Simulation summary

At the r2SCAN+rVV10 level, niobium oxynitride (Pbca, orthorhombic) shows a cell volume per atom of 10.6 A^3/atom. As measured, NbON (P21/c) has a volume of 10.65 Å³/atom (diffraction).